YCoB₄ (Pbam) was studied in r2SCAN, where its r2SCAN full-QHA average linear CTE at 300 K equals 6.9 10⁻⁶/K and its proportion of the positive part of the thermal expansion coefficient α at 300 K cancelled by phonons with Grüneisen parameter γ < 0, from the r2SCAN functional equals 0.00 %.

Eu2Ag6Zn3In8 (R-3m) was studied in r2SCAN, where its r2SCAN full-QHA average linear CTE at 300 K equals 29.4 10⁻⁶/K, its proportion of the positive part of the thermal expansion coefficient α at 300 K cancelled by phonons with Grüneisen parameter γ < 0, from the r2SCAN functional equals 0.00 % and its E·⟨αL⟩² (⟨αL⟩ from r2SCAN at T = 300 K) equals 46.3 J/(m³ K²).

FeAl₃N₄ (P6₃mc) was studied in r2SCAN, where its r2SCAN full-QHA average linear CTE at 300 K equals 3.0 10⁻⁶/K and its proportion of the positive part of the thermal expansion coefficient α at 300 K cancelled by phonons with Grüneisen parameter γ < 0, from the r2SCAN functional equals 4 %.

Within r2SCAN, AuAlO₂ (R3̄m) is found to have a r2SCAN full-QHA average linear CTE at 300 K of 7.4 10⁻⁶/K, a proportion of the positive part of the thermal expansion coefficient α at 300 K cancelled by phonons with Grüneisen parameter γ < 0, from the r2SCAN functional of 0.00 % and a ratio of lattice thermal conductivity to coefficient of linear thermal expansion at 300 K (r2SCAN) of 5.38 MW/m.

Y2Ir3Al (R-3m) was studied in r2SCAN, where its r2SCAN full-QHA average linear CTE at 300 K equals 9.4 10⁻⁶/K, its proportion of the positive part of the thermal expansion coefficient α at 300 K cancelled by phonons with Grüneisen parameter γ < 0, from the r2SCAN functional equals 0.00 % and its per-kelvin thermal expansion mismatch stress on a silicon wafer (using the r2SCAN expansivity) equals 1.71 MPa/K.

Within r2SCAN, SrCa₃Al₆O₁₂ (R3m) is found to have a r2SCAN full-QHA average linear CTE at 300 K of 4.3 10⁻⁶/K and a proportion of the positive part of the thermal expansion coefficient α at 300 K cancelled by phonons with Grüneisen parameter γ < 0, from the r2SCAN functional of 25 %.

Within r2SCAN, rhombohedral yttrium oxyfluoride (R3̄m) is found to have a r2SCAN full-QHA average linear CTE at 300 K of 12.6 10⁻⁶/K, a proportion of the positive part of the thermal expansion coefficient α at 300 K cancelled by phonons with Grüneisen parameter γ < 0, from the r2SCAN functional of 0.00 %, a minimum eigenvalue of the thermal expansion tensor at T = 300 K calculated with r2SCAN of 9.6 10⁻⁶/K, a r2SCAN linear thermal expansion coefficient (LTEC) along the direction of maximum expansion at 300 K of 15.8 10⁻⁶/K and a spread of the three axial thermal expansion coefficients at 300 K (r2SCAN) of 6.2 10⁻⁶/K.

Measurements on NiS (R3m) find a linear thermal expansion coefficient of 14.5 10⁻⁶/K (295 K). Within r2SCAN, NiS (Fm-3m) is found to have a r2SCAN full-QHA average linear CTE at 300 K of 13.7 10⁻⁶/K, a proportion of the positive part of the thermal expansion coefficient α at 300 K cancelled by phonons with Grüneisen parameter γ < 0, from the r2SCAN functional of 0.00 % and an estimated high-temperature product of volumetric thermal expansion coefficient and isothermal bulk modulus (r2SCAN) of 4.39 MPa/K.

Ni₂TeS₃ (R3̄m) was studied in r²SCAN+rVV10, where its r2SCAN full-QHA average linear CTE at 300 K equals 4.1 10⁻⁶/K and its proportion of the positive part of the thermal expansion coefficient α at 300 K cancelled by phonons with Grüneisen parameter γ < 0, from r2SCAN with van der Waals corrections equals 7 %.

Experimentally, Cu3Si (phase not stated) has a linear thermal expansion coefficient of 14.6 10⁻⁶/K. Cu3Si (Pmmn) was studied in r2SCAN, where its r2SCAN full-QHA average linear CTE at 300 K equals 19.1 10⁻⁶/K, its proportion of the positive part of the thermal expansion coefficient α at 300 K cancelled by phonons with Grüneisen parameter γ < 0, from the r2SCAN functional equals 0.00 % and its E·⟨αL⟩² (⟨αL⟩ from r2SCAN at T = 300 K) equals 50.4 J/(m³ K²).

Within r2SCAN, aragonite-type praseodymium borate is found to have a r2SCAN full-QHA average linear CTE at 300 K of 12.4 10⁻⁶/K, a proportion of the positive part of the thermal expansion coefficient α at 300 K cancelled by phonons with Grüneisen parameter γ < 0, from the r2SCAN functional of 0.00 %, a minimum eigenvalue of the thermal expansion tensor at T = 300 K calculated with r2SCAN of 7.5 10⁻⁶/K and a r2SCAN linear thermal expansion coefficient (LTEC) along the direction of maximum expansion at 300 K of 18.7 10⁻⁶/K.

Ta₄Rh₂C (Fd3̄m) was studied in r2SCAN, where its r2SCAN full-QHA average linear CTE at 300 K equals 7.1 10⁻⁶/K, its proportion of the positive part of the thermal expansion coefficient α at 300 K cancelled by phonons with Grüneisen parameter γ < 0, from the r2SCAN functional equals 0.00 % and its per-kelvin thermal expansion mismatch stress on a silicon wafer (using the r2SCAN expansivity) equals 1.61 MPa/K.

Within r2SCAN, Li₃Ag₂F₄ (R3̄m) is found to have a r2SCAN full-QHA average linear CTE at 300 K of 39.4 10⁻⁶/K, a proportion of the positive part of the thermal expansion coefficient α at 300 K cancelled by phonons with Grüneisen parameter γ < 0, from the r2SCAN functional of 0.00 % and an E·⟨αL⟩² (⟨αL⟩ from r2SCAN at T = 300 K) of 94.6 J/(m³ K²).

Within r2SCAN, strontium diazenide (I4/mmm) is found to have a r2SCAN full-QHA average linear CTE at 300 K of 19.7 10⁻⁶/K, a proportion of the positive part of the thermal expansion coefficient α at 300 K cancelled by phonons with Grüneisen parameter γ < 0, from the r2SCAN functional of 0.00 % and an E·⟨αL⟩² (⟨αL⟩ from r2SCAN at T = 300 K) of 31.2 J/(m³ K²).

AuScO2 (R-3m) was studied in r2SCAN, where its r2SCAN full-QHA average linear CTE at 300 K equals 5.8 10⁻⁶/K, its proportion of the positive part of the thermal expansion coefficient α at 300 K cancelled by phonons with Grüneisen parameter γ < 0, from the r2SCAN functional equals 12 % and its ratio of lattice thermal conductivity to coefficient of linear thermal expansion at 300 K (r2SCAN) equals 3.10 MW/m.

Within r2SCAN, LaNiAsO6 (P6322) is found to have a r2SCAN full-QHA average linear CTE at 300 K of 4.3 10⁻⁶/K, a proportion of the positive part of the thermal expansion coefficient α at 300 K cancelled by phonons with Grüneisen parameter γ < 0, from the r2SCAN functional of 4 % and a ratio of lattice thermal conductivity to coefficient of linear thermal expansion at 300 K (r2SCAN) of 3.33 MW/m.

alumotantite (aluminum tantalate) was studied in r2SCAN, where its r2SCAN full-QHA average linear CTE at 300 K equals 4.4 10⁻⁶/K, its proportion of the positive part of the thermal expansion coefficient α at 300 K cancelled by phonons with Grüneisen parameter γ < 0, from the r2SCAN functional equals 3 % and its ratio of lattice thermal conductivity to coefficient of linear thermal expansion at 300 K (r2SCAN) equals 2.57 MW/m.

MgHf(BO₃)₂ (R3̄) was studied in r2SCAN, where its r2SCAN full-QHA average linear CTE at 300 K equals 6.8 10⁻⁶/K, its proportion of the positive part of the thermal expansion coefficient α at 300 K cancelled by phonons with Grüneisen parameter γ < 0, from the r2SCAN functional equals 1 %, its minimum eigenvalue of the thermal expansion tensor at T = 300 K calculated with r2SCAN equals 3.1 10⁻⁶/K and its r2SCAN linear thermal expansion coefficient (LTEC) along the direction of maximum expansion at 300 K equals 13.6 10⁻⁶/K.

Within r2SCAN, Zr2Rh6B (Fm-3m) is found to have a r2SCAN full-QHA average linear CTE at 300 K of 7.9 10⁻⁶/K, a proportion of the positive part of the thermal expansion coefficient α at 300 K cancelled by phonons with Grüneisen parameter γ < 0, from the r2SCAN functional of 0.00 % and a thermal expansion mismatch (r2SCAN mean αL over 300–1000 K vs. 8 × 10⁻⁶/K) of 0.2 10⁻⁶/K.

Within r2SCAN, YAgO₂ (P6₃/mmc) is found to have a r2SCAN full-QHA average linear CTE at 300 K of 3.8 10⁻⁶/K, a proportion of the positive part of the thermal expansion coefficient α at 300 K cancelled by phonons with Grüneisen parameter γ < 0, from the r2SCAN functional of 36 %, a minimum eigenvalue of the thermal expansion tensor at T = 300 K calculated with r2SCAN of 1.9 10⁻⁶/K and a r2SCAN linear thermal expansion coefficient (LTEC) along the direction of maximum expansion at 300 K of 4.6 10⁻⁶/K.

Ti₃B₄N (R3̄m) was studied in r2SCAN, where its r2SCAN full-QHA average linear CTE at 300 K equals 6.1 10⁻⁶/K, its proportion of the positive part of the thermal expansion coefficient α at 300 K cancelled by phonons with Grüneisen parameter γ < 0, from the r2SCAN functional equals 0.00 %, its minimum eigenvalue of the thermal expansion tensor at T = 300 K calculated with r2SCAN equals 5.4 10⁻⁶/K and its r2SCAN linear thermal expansion coefficient (LTEC) along the direction of maximum expansion at 300 K equals 7.1 10⁻⁶/K.

Nd₂Zn₆SnGe₂ (Amm2) was studied in r2SCAN, where its r2SCAN full-QHA average linear CTE at 300 K equals 21.5 10⁻⁶/K, its proportion of the positive part of the thermal expansion coefficient α at 300 K cancelled by phonons with Grüneisen parameter γ < 0, from the r2SCAN functional equals 0.00 % and its E·⟨αL⟩² (⟨αL⟩ from r2SCAN at T = 300 K) equals 43.5 J/(m³ K²).

Within r2SCAN, spinel zinc cobaltite is found to have a r2SCAN full-QHA average linear CTE at 300 K of 5.0 10⁻⁶/K, a proportion of the positive part of the thermal expansion coefficient α at 300 K cancelled by phonons with Grüneisen parameter γ < 0, from the r2SCAN functional of 1 % and a ratio of lattice thermal conductivity to coefficient of linear thermal expansion at 300 K (r2SCAN) of 11.78 MW/m.

spinel zinc rhodium oxide was studied in r2SCAN, where its r2SCAN full-QHA average linear CTE at 300 K equals 5.3 10⁻⁶/K, its proportion of the positive part of the thermal expansion coefficient α at 300 K cancelled by phonons with Grüneisen parameter γ < 0, from the r2SCAN functional equals 3 % and its ratio of lattice thermal conductivity to coefficient of linear thermal expansion at 300 K (r2SCAN) equals 10.22 MW/m.

MgNi2Al (Fm-3m) was studied in r2SCAN, where its r2SCAN full-QHA average linear CTE at 300 K equals 14.1 10⁻⁶/K and its proportion of the positive part of the thermal expansion coefficient α at 300 K cancelled by phonons with Grüneisen parameter γ < 0, from the r2SCAN functional equals 0.00 %.

Ba₄Re₆O₁₉ (I23) was studied in r2SCAN, where its r2SCAN full-QHA average linear CTE at 300 K equals 5.3 10⁻⁶/K, its proportion of the positive part of the thermal expansion coefficient α at 300 K cancelled by phonons with Grüneisen parameter γ < 0, from the r2SCAN functional equals 1 % and its estimated high-temperature product of volumetric thermal expansion coefficient and isothermal bulk modulus (r2SCAN) equals 2.67 MPa/K.

Mn₂TiO₆ (P4₂/mnm) was studied in r2SCAN, where its r2SCAN full-QHA average linear CTE at 300 K equals 5.4 10⁻⁶/K, its proportion of the positive part of the thermal expansion coefficient α at 300 K cancelled by phonons with Grüneisen parameter γ < 0, from the r2SCAN functional equals 3 % and its ratio of lattice thermal conductivity to coefficient of linear thermal expansion at 300 K (r2SCAN) equals 3.79 MW/m.

NiAs-type manganese selenide was studied in r2SCAN, where its r2SCAN full-QHA average linear CTE at 300 K equals 17.8 10⁻⁶/K and its proportion of the positive part of the thermal expansion coefficient α at 300 K cancelled by phonons with Grüneisen parameter γ < 0, from the r2SCAN functional equals 0.00 %.

YMnAsO₆ (P312) was studied in r2SCAN, where its r2SCAN full-QHA average linear CTE at 300 K equals 4.6 10⁻⁶/K and its proportion of the positive part of the thermal expansion coefficient α at 300 K cancelled by phonons with Grüneisen parameter γ < 0, from the r2SCAN functional equals 0.00 %.

BaSrF₄ (P4/mmm) was studied in r2SCAN, where its r2SCAN full-QHA average linear CTE at 300 K equals 20.9 10⁻⁶/K, its proportion of the positive part of the thermal expansion coefficient α at 300 K cancelled by phonons with Grüneisen parameter γ < 0, from the r2SCAN functional equals 0.00 % and its absolute difference between the r2SCAN mean linear thermal expansion coefficient at 300 K and 17 × 10⁻⁶/K equals 1.8 10⁻⁶/K.

Experiment gives TiSi2 (ε) a linear thermal expansion coefficient of 10.5 10⁻⁶/K (293 to 1343 K). Within r2SCAN, C40 TiSi2 (P6222) is found to have a r2SCAN full-QHA average linear CTE at 300 K of 9.9 10⁻⁶/K and a proportion of the positive part of the thermal expansion coefficient α at 300 K cancelled by phonons with Grüneisen parameter γ < 0, from the r2SCAN functional of 0.00 %.

Within r2SCAN, V₃Cr₃Al₂ (Ia3̄d) is found to have a r2SCAN full-QHA average linear CTE at 300 K of 11.2 10⁻⁶/K and a proportion of the positive part of the thermal expansion coefficient α at 300 K cancelled by phonons with Grüneisen parameter γ < 0, from the r2SCAN functional of 0.00 %.